Computed values

NaCu₃O₂ (#72) was studied in r2SCAN, where its r2SCAN phonon thermal conductivity in the a direction at 300 K from Boltzmann transport theory equals 2.78 W m-1 K-1, its component of the lattice thermal conductivity tensor along b at 300 K (DFT-r2SCAN, BTE) equals 4.41 W m-1 K-1, its lattice contribution to the c-axis thermal conductivity at 300 K from Boltzmann transport theory at the r2SCAN level equals 5.40 W m-1 K-1, its Λ at κ_cum/κL = 0.5 (r2SCAN phonon BTE, 300 K) equals 11.9 nm, its average LTC at 300 K excluding isotope scattering, from r2SCAN Boltzmann transport calculations equals 4.24 W m-1 K-1 and its four-phonon (4ph) share of scattering among the phonons responsible for heat transport at 300 K from the Peierls–Boltzmann equation in r2SCAN equals 22.7 %.

Within r2SCAN, CdZn₃S₄ (#215) is found to have a r2SCAN phonon thermal conductivity in the a direction at 300 K from Boltzmann transport theory of 14.98 W m-1 K-1, a component of the lattice thermal conductivity tensor along b at 300 K (DFT-r2SCAN, BTE) of 14.98 W m-1 K-1, a lattice contribution to the c-axis thermal conductivity at 300 K from Boltzmann transport theory at the r2SCAN level of 14.98 W m-1 K-1, a Λ at κ_cum/κL = 0.5 (r2SCAN phonon BTE, 300 K) of 234.7 nm, an average LTC at 300 K excluding isotope scattering, from r2SCAN Boltzmann transport calculations of 15.75 W m-1 K-1 and a four-phonon (4ph) share of scattering among the phonons responsible for heat transport at 300 K from the Peierls–Boltzmann equation in r2SCAN of 18.6 %.

Gd₅Te₇ (#12) was studied in r2SCAN (remark: without scattering by electrons or spins; metallic, and in good metals electrons carry most of the heat; the lattice part leaves out scattering by electrons, so may be too high), where its r2SCAN phonon thermal conductivity in the a direction at 300 K from Boltzmann transport theory equals 1.28 W m-1 K-1, its component of the lattice thermal conductivity tensor along b at 300 K (DFT-r2SCAN, BTE) equals 1.75 W m-1 K-1, its lattice contribution to the c-axis thermal conductivity at 300 K from Boltzmann transport theory at the r2SCAN level equals 1.10 W m-1 K-1, its average LTC at 300 K excluding isotope scattering, from r2SCAN Boltzmann transport calculations equals 1.36 W m-1 K-1 and its lattice thermal conductivity along the most conductive direction at 300 K (BTE, r2SCAN) equals 1.75 W m-1 K-1.

Within r2SCAN, AcN (actinium nitride) (#186) is found to have a r2SCAN phonon thermal conductivity in the a direction at 300 K from Boltzmann transport theory of 23.77 W m-1 K-1, a component of the lattice thermal conductivity tensor along b at 300 K (DFT-r2SCAN, BTE) of 23.77 W m-1 K-1, a lattice contribution to the c-axis thermal conductivity at 300 K from Boltzmann transport theory at the r2SCAN level of 31.66 W m-1 K-1, a Λ at κ_cum/κL = 0.5 (r2SCAN phonon BTE, 300 K) of 62.0 nm, an average LTC at 300 K excluding isotope scattering, from r2SCAN Boltzmann transport calculations of 26.42 W m-1 K-1 and a four-phonon (4ph) share of scattering among the phonons responsible for heat transport at 300 K from the Peierls–Boltzmann equation in r2SCAN of 5.0 %.

Mg3ZnSe4 (P-43m) was studied in r2SCAN, where its r2SCAN phonon thermal conductivity in the a direction at 300 K from Boltzmann transport theory equals 16.26 W m-1 K-1, its component of the lattice thermal conductivity tensor along b at 300 K (DFT-r2SCAN, BTE) equals 16.26 W m-1 K-1, its lattice contribution to the c-axis thermal conductivity at 300 K from Boltzmann transport theory at the r2SCAN level equals 16.26 W m-1 K-1, its Λ at κ_cum/κL = 0.5 (r2SCAN phonon BTE, 300 K) equals 132.9 nm, its average LTC at 300 K excluding isotope scattering, from r2SCAN Boltzmann transport calculations equals 17.43 W m-1 K-1 and its four-phonon (4ph) share of scattering among the phonons responsible for heat transport at 300 K from the Peierls–Boltzmann equation in r2SCAN equals 14.7 %.

Within r2SCAN, Sr₃BiN (#221) is found to have a r2SCAN phonon thermal conductivity in the a direction at 300 K from Boltzmann transport theory of 2.87 W m-1 K-1, a component of the lattice thermal conductivity tensor along b at 300 K (DFT-r2SCAN, BTE) of 2.87 W m-1 K-1, a lattice contribution to the c-axis thermal conductivity at 300 K from Boltzmann transport theory at the r2SCAN level of 2.87 W m-1 K-1, a Λ at κ_cum/κL = 0.5 (r2SCAN phonon BTE, 300 K) of 7.0 nm, an average LTC at 300 K excluding isotope scattering, from r2SCAN Boltzmann transport calculations of 2.87 W m-1 K-1 and a four-phonon (4ph) share of scattering among the phonons responsible for heat transport at 300 K from the Peierls–Boltzmann equation in r2SCAN of 15.1 %.

Ce5Nb2O12 (C2/m) was studied in r2SCAN (remark: without scattering by electrons or spins), where its r2SCAN phonon thermal conductivity in the a direction at 300 K from Boltzmann transport theory equals 5.69 W m-1 K-1, its component of the lattice thermal conductivity tensor along b at 300 K (DFT-r2SCAN, BTE) equals 6.45 W m-1 K-1, its lattice contribution to the c-axis thermal conductivity at 300 K from Boltzmann transport theory at the r2SCAN level equals 4.96 W m-1 K-1, its average LTC at 300 K excluding isotope scattering, from r2SCAN Boltzmann transport calculations equals 5.74 W m-1 K-1 and its lattice thermal conductivity along the most conductive direction at 300 K (BTE, r2SCAN) equals 6.45 W m-1 K-1.

Within r2SCAN, Ca₂Y₂Al₄O₁₁ (#8) is found to have a r2SCAN phonon thermal conductivity in the a direction at 300 K from Boltzmann transport theory of 2.72 W m-1 K-1, a component of the lattice thermal conductivity tensor along b at 300 K (DFT-r2SCAN, BTE) of 3.16 W m-1 K-1, a lattice contribution to the c-axis thermal conductivity at 300 K from Boltzmann transport theory at the r2SCAN level of 2.92 W m-1 K-1, a Λ at κ_cum/κL = 0.5 (r2SCAN phonon BTE, 300 K) of 19.6 nm, an average LTC at 300 K excluding isotope scattering, from r2SCAN Boltzmann transport calculations of 2.94 W m-1 K-1 and a four-phonon (4ph) share of scattering among the phonons responsible for heat transport at 300 K from the Peierls–Boltzmann equation in r2SCAN of 11.5 %.

defect chalcopyrite manganese thiogallate was studied in r2SCAN (remark: without scattering by spins), where its r2SCAN phonon thermal conductivity in the a direction at 300 K from Boltzmann transport theory equals 10.07 W m-1 K-1, its component of the lattice thermal conductivity tensor along b at 300 K (DFT-r2SCAN, BTE) equals 10.07 W m-1 K-1, its lattice contribution to the c-axis thermal conductivity at 300 K from Boltzmann transport theory at the r2SCAN level equals 14.62 W m-1 K-1, its average LTC at 300 K excluding isotope scattering, from r2SCAN Boltzmann transport calculations equals 11.72 W m-1 K-1 and its lattice thermal conductivity along the most conductive direction at 300 K (BTE, r2SCAN) equals 14.62 W m-1 K-1.

LaRhS₃ (#62) was studied in r²SCAN+rVV10, where its r2SCAN phonon thermal conductivity in the a direction at 300 K from Boltzmann transport theory equals 4.39 W m-1 K-1, its component of the lattice thermal conductivity tensor along b at 300 K (DFT-r2SCAN, BTE) equals 12.42 W m-1 K-1, its lattice contribution to the c-axis thermal conductivity at 300 K from Boltzmann transport theory at the r2SCAN level equals 3.40 W m-1 K-1, its Λ at κ_cum/κL = 0.5 (r2SCAN phonon BTE, 300 K) equals 30.3 nm, its average LTC at 300 K excluding isotope scattering, from r2SCAN Boltzmann transport calculations equals 6.79 W m-1 K-1 and its four-phonon (4ph) share of scattering among the phonons responsible for heat transport at 300 K from the Peierls–Boltzmann equation in r2SCAN equals 6.1 %.

half-Heusler hafnium nickel tin (#216) was studied in r2SCAN, where its r2SCAN phonon thermal conductivity in the a direction at 300 K from Boltzmann transport theory equals 19.05 W m-1 K-1, its component of the lattice thermal conductivity tensor along b at 300 K (DFT-r2SCAN, BTE) equals 19.05 W m-1 K-1, its lattice contribution to the c-axis thermal conductivity at 300 K from Boltzmann transport theory at the r2SCAN level equals 19.05 W m-1 K-1, its Λ at κ_cum/κL = 0.5 (r2SCAN phonon BTE, 300 K) equals 75.4 nm, its average LTC at 300 K excluding isotope scattering, from r2SCAN Boltzmann transport calculations equals 19.96 W m-1 K-1 and its proportion of the scattering of heat-conducting phonons due to four-phonon processes at 300 K with the r²SCAN meta-GGA equals 3.46 %. Experiment gives HfNiSn (F-43m) a thermal conductivity of 6.7 W/(m K) (half-Heusler, 298 K) and a thermal conductivity of 12 W/(m K) (300 K).

Within r²SCAN+rVV10, Al₂TeSe₂ (#109) is found to have a r2SCAN phonon thermal conductivity in the a direction at 300 K from Boltzmann transport theory of 3.51 W m-1 K-1, a component of the lattice thermal conductivity tensor along b at 300 K (DFT-r2SCAN, BTE) of 3.51 W m-1 K-1, a lattice contribution to the c-axis thermal conductivity at 300 K from Boltzmann transport theory at the r2SCAN level of 3.83 W m-1 K-1, a Λ at κ_cum/κL = 0.5 (r2SCAN phonon BTE, 300 K) of 160.4 nm, an average LTC at 300 K excluding isotope scattering, from r2SCAN Boltzmann transport calculations of 3.69 W m-1 K-1 and a four-phonon (4ph) share of scattering among the phonons responsible for heat transport at 300 K from the Peierls–Boltzmann equation in r2SCAN of 12.6 %.

Within r²SCAN+rVV10, CsCeCuS₃ (#63) is found to have a r2SCAN phonon thermal conductivity in the a direction at 300 K from Boltzmann transport theory of 3.26 W m-1 K-1, a component of the lattice thermal conductivity tensor along b at 300 K (DFT-r2SCAN, BTE) of 1.10 W m-1 K-1, a lattice contribution to the c-axis thermal conductivity at 300 K from Boltzmann transport theory at the r2SCAN level of 2.54 W m-1 K-1, a Λ at κ_cum/κL = 0.5 (r2SCAN phonon BTE, 300 K) of 16.3 nm, an average LTC at 300 K excluding isotope scattering, from r2SCAN Boltzmann transport calculations of 2.32 W m-1 K-1 and a four-phonon (4ph) share of scattering among the phonons responsible for heat transport at 300 K from the Peierls–Boltzmann equation in r2SCAN of 13.7 %.

calcite-type gallium borate (#167) was studied in r2SCAN, where its r2SCAN phonon thermal conductivity in the a direction at 300 K from Boltzmann transport theory equals 16.88 W m-1 K-1, its component of the lattice thermal conductivity tensor along b at 300 K (DFT-r2SCAN, BTE) equals 16.88 W m-1 K-1, its lattice contribution to the c-axis thermal conductivity at 300 K from Boltzmann transport theory at the r2SCAN level equals 17.48 W m-1 K-1, its Λ at κ_cum/κL = 0.5 (r2SCAN phonon BTE, 300 K) equals 38.8 nm, its average LTC at 300 K excluding isotope scattering, from r2SCAN Boltzmann transport calculations equals 17.42 W m-1 K-1 and its four-phonon (4ph) share of scattering among the phonons responsible for heat transport at 300 K from the Peierls–Boltzmann equation in r2SCAN equals 3.0 %.

half-Heusler titanium nickel tin was studied in r²SCAN+rVV10, where its r2SCAN phonon thermal conductivity in the a direction at 300 K from Boltzmann transport theory equals 18.60 W m-1 K-1, its component of the lattice thermal conductivity tensor along b at 300 K (DFT-r2SCAN, BTE) equals 18.60 W m-1 K-1, its lattice contribution to the c-axis thermal conductivity at 300 K from Boltzmann transport theory at the r2SCAN level equals 18.60 W m-1 K-1, its Λ at κ_cum/κL = 0.5 (r2SCAN phonon BTE, 300 K) equals 107.2 nm, its average LTC at 300 K excluding isotope scattering, from r2SCAN Boltzmann transport calculations equals 19.69 W m-1 K-1 and its four-phonon (4ph) share of scattering among the phonons responsible for heat transport at 300 K from the Peierls–Boltzmann equation in r2SCAN equals 3.1 %. Experimentally, TiNiSn (F-43m) has a thermal conductivity of 9 W/(m K) (half-Heusler, polycrystal, 298 K, approximate, total) and a thermal conductivity of 7 W/(m K) (half-Heusler, 298 K, cast, total).

Within r2SCAN, Zn₃Sn₂O₇ (#36) is found to have a r2SCAN phonon thermal conductivity in the a direction at 300 K from Boltzmann transport theory of 5.84 W m-1 K-1, a component of the lattice thermal conductivity tensor along b at 300 K (DFT-r2SCAN, BTE) of 6.08 W m-1 K-1, a lattice contribution to the c-axis thermal conductivity at 300 K from Boltzmann transport theory at the r2SCAN level of 6.05 W m-1 K-1, a Λ at κ_cum/κL = 0.5 (r2SCAN phonon BTE, 300 K) of 85.8 nm, an average LTC at 300 K excluding isotope scattering, from r2SCAN Boltzmann transport calculations of 6.05 W m-1 K-1 and a four-phonon (4ph) share of scattering among the phonons responsible for heat transport at 300 K from the Peierls–Boltzmann equation in r2SCAN of 9.5 %.

Within r2SCAN, ZrCuSiAs-type LaZnAsO (P4/nmm) is found to have a r2SCAN phonon thermal conductivity in the a direction at 300 K from Boltzmann transport theory of 7.63 W m-1 K-1, a component of the lattice thermal conductivity tensor along b at 300 K (DFT-r2SCAN, BTE) of 7.63 W m-1 K-1, a lattice contribution to the c-axis thermal conductivity at 300 K from Boltzmann transport theory at the r2SCAN level of 3.12 W m-1 K-1, a Λ at κ_cum/κL = 0.5 (r2SCAN phonon BTE, 300 K) of 21.5 nm, an average LTC at 300 K excluding isotope scattering, from r2SCAN Boltzmann transport calculations of 6.17 W m-1 K-1 and a four-phonon (4ph) share of scattering among the phonons responsible for heat transport at 300 K from the Peierls–Boltzmann equation in r2SCAN of 7.5 %.

AgMgInSe₃ (#8) was studied in r²SCAN+rVV10, where its r2SCAN phonon thermal conductivity in the a direction at 300 K from Boltzmann transport theory equals 1.05 W m-1 K-1, its component of the lattice thermal conductivity tensor along b at 300 K (DFT-r2SCAN, BTE) equals 1.50 W m-1 K-1, its lattice contribution to the c-axis thermal conductivity at 300 K from Boltzmann transport theory at the r2SCAN level equals 0.95 W m-1 K-1, its Λ at κ_cum/κL = 0.5 (r2SCAN phonon BTE, 300 K) equals 14.5 nm, its average LTC at 300 K excluding isotope scattering, from r2SCAN Boltzmann transport calculations equals 1.18 W m-1 K-1 and its four-phonon (4ph) share of scattering among the phonons responsible for heat transport at 300 K from the Peierls–Boltzmann equation in r2SCAN equals 38.0 %.

NaLuO2 (R-3m) was studied in r2SCAN, where its r2SCAN phonon thermal conductivity in the a direction at 300 K from Boltzmann transport theory equals 13.82 W m-1 K-1, its component of the lattice thermal conductivity tensor along b at 300 K (DFT-r2SCAN, BTE) equals 13.82 W m-1 K-1, its lattice contribution to the c-axis thermal conductivity at 300 K from Boltzmann transport theory at the r2SCAN level equals 5.05 W m-1 K-1, its Λ at κ_cum/κL = 0.5 (r2SCAN phonon BTE, 300 K) equals 37.3 nm, its average LTC at 300 K excluding isotope scattering, from r2SCAN Boltzmann transport calculations equals 10.90 W m-1 K-1 and its four-phonon (4ph) share of scattering among the phonons responsible for heat transport at 300 K from the Peierls–Boltzmann equation in r2SCAN equals 8.7 %.

YCuS2 (Pnma) was studied in r2SCAN, where its r2SCAN phonon thermal conductivity in the a direction at 300 K from Boltzmann transport theory equals 1.74 W m-1 K-1, its component of the lattice thermal conductivity tensor along b at 300 K (DFT-r2SCAN, BTE) equals 2.03 W m-1 K-1, its lattice contribution to the c-axis thermal conductivity at 300 K from Boltzmann transport theory at the r2SCAN level equals 1.49 W m-1 K-1, its Λ at κ_cum/κL = 0.5 (r2SCAN phonon BTE, 300 K) equals 25.6 nm, its average LTC at 300 K excluding isotope scattering, from r2SCAN Boltzmann transport calculations equals 1.76 W m-1 K-1 and its four-phonon (4ph) share of scattering among the phonons responsible for heat transport at 300 K from the Peierls–Boltzmann equation in r2SCAN equals 21.7 %.

Zn₂Sn₂AsP₃ (#5) was studied in r2SCAN, where its r2SCAN phonon thermal conductivity in the a direction at 300 K from Boltzmann transport theory equals 26.11 W m-1 K-1, its component of the lattice thermal conductivity tensor along b at 300 K (DFT-r2SCAN, BTE) equals 24.42 W m-1 K-1, its lattice contribution to the c-axis thermal conductivity at 300 K from Boltzmann transport theory at the r2SCAN level equals 25.64 W m-1 K-1, its Λ at κ_cum/κL = 0.5 (r2SCAN phonon BTE, 300 K) equals 508.7 nm, its average LTC at 300 K excluding isotope scattering, from r2SCAN Boltzmann transport calculations equals 27.15 W m-1 K-1 and its proportion of the scattering of heat-conducting phonons due to four-phonon processes at 300 K with the r²SCAN meta-GGA equals 9.8 %. Measurements on ZnSnP1.5As0.5 (alloy, I-42d) find a thermal conductivity of 2.2 W/(m K) (300 K, flash thermal diffusivity).

Within r²SCAN+rVV10, AlGeSe₃ (#162) is found to have a r2SCAN phonon thermal conductivity in the a direction at 300 K from Boltzmann transport theory of 8.76 W m-1 K-1, a component of the lattice thermal conductivity tensor along b at 300 K (DFT-r2SCAN, BTE) of 8.76 W m-1 K-1, a lattice contribution to the c-axis thermal conductivity at 300 K from Boltzmann transport theory at the r2SCAN level of 1.60 W m-1 K-1, a Λ at κ_cum/κL = 0.5 (r2SCAN phonon BTE, 300 K) of 73.3 nm, an average LTC at 300 K excluding isotope scattering, from r2SCAN Boltzmann transport calculations of 6.47 W m-1 K-1 and a four-phonon (4ph) share of scattering among the phonons responsible for heat transport at 300 K from the Peierls–Boltzmann equation in r2SCAN of 3.4 %.

ilmenite-type magnesium metastannate was studied in r²SCAN+rVV10, where its r2SCAN phonon thermal conductivity in the a direction at 300 K from Boltzmann transport theory equals 15.05 W m-1 K-1, its component of the lattice thermal conductivity tensor along b at 300 K (DFT-r2SCAN, BTE) equals 15.05 W m-1 K-1, its lattice contribution to the c-axis thermal conductivity at 300 K from Boltzmann transport theory at the r2SCAN level equals 14.22 W m-1 K-1, its Λ at κ_cum/κL = 0.5 (r2SCAN phonon BTE, 300 K) equals 101.7 nm, its average LTC at 300 K excluding isotope scattering, from r2SCAN Boltzmann transport calculations equals 15.15 W m-1 K-1 and its four-phonon (4ph) share of scattering among the phonons responsible for heat transport at 300 K from the Peierls–Boltzmann equation in r2SCAN equals 3.3 %. In the lab, MgSnO3 (phase not stated) shows a thermal conductivity of 0.0761 W/(cm K), or 7.61 W/(m K) (317.3 K, bulk density 5.18 g/cm3, water absorption 0.26%) and a thermal conductivity of 8.08 W/(m K) (321.7 K, bulk density 5.18 g/cm3, water absorption 0.26%).

Ba₂MnTe₃ (#62) was studied in r2SCAN (remark: without scattering by spins), where its r2SCAN phonon thermal conductivity in the a direction at 300 K from Boltzmann transport theory equals 0.95 W m-1 K-1, its component of the lattice thermal conductivity tensor along b at 300 K (DFT-r2SCAN, BTE) equals 1.62 W m-1 K-1, its lattice contribution to the c-axis thermal conductivity at 300 K from Boltzmann transport theory at the r2SCAN level equals 0.88 W m-1 K-1, its average LTC at 300 K excluding isotope scattering, from r2SCAN Boltzmann transport calculations equals 1.16 W m-1 K-1 and its lattice thermal conductivity along the most conductive direction at 300 K (BTE, r2SCAN) equals 1.62 W m-1 K-1.